First-principles data

Compound & Symmetry & System & Functional & Remark & Result & experimental value \\
\hline
ordered W₀.₅Mo₀.₅Te₂ & P-6m2 & - & hybrid DFT (HSE06) & - & theoretical band gap Eg 1.14 eV & - \\
ScAl5N6 & R3 & S substituting for N (site 4 of 4), 1 in 12 & DFT (r2SCAN) & doubtful: it includes the strain energy of another functional's geometry & substitution energy 2.96 eV & - \\
α-quartz silicon(IV) oxide & P3₂21 & (0001) facet, 5.5 Å thick & HSE06@PBE & - & theoretical lowest direct bandgap 5.391 eV & bulk SiO2 (P42/mnm): optical gap 8.75 eV (single crystal, 290 K, optical absorption threshold) \\
HfZrSnSe6 & P312 & sheet, 1 layer & PBE+D3(BJ) & doubtful: the gap is so narrow that the bands may be crossed or inverted & theoretical lowest direct bandgap 0.511 eV & - \\
Ge2SbAuTe5 & P3m1 & Bi substituting for Ge (site 1 of 2), 1 in 8 & rVV10 & - & unit-cell edge length a 4.313 Å; c 16.68 Å; average distance from the dopant site to its 6 nearest neighbors 3.159 Å; relative variation of the volume per atom 2.366 % & - \\
Ga₂AlAs₂Sb & Imm2 & (010) facet, 4.1 Å thick & SevenNet-0 (machine-learned potential) & - & surface energy 0.38 J/m^2 & - \\
ordered AlSe₀.₅S₀.₅ & Pmn2₁ & (100) facet, 3.7 Å thick & HSE06@PBE & - & conduction band minimum below the vacuum level 3.09 eV & - \\
tin(II) oxide (SnO) & Pmn2₁ & atomically thin sheet, thickness of 2 layers & rVV10 & - & mean NN distance 2.165 Å; vertical distance between the top and bottom atoms 8.613 Å; average interlayer spacing 5.919 Å & - \\
SrNi2Ge2 & I4/mmm & (100) surface, 12.4 Å film & DFT (LDA) & - & DOS within ~0.2 eV of EF 0.635 states/eV per atom & - \\
AlSc4N5 & I4/m & (100) surface, 13.9 Å film & DFT (r2SCAN) & - & theoretical band gap Eg 0.87 eV & - \\
Hf3Se5S & - & sheet & DFT-PBEsol & - & IP 5.71 eV & - \\
InBi & P4/nmm & (100) surface, 12.4 Å film & DFT-PBE & - & surface energy 0.40 J/m^2 & - \\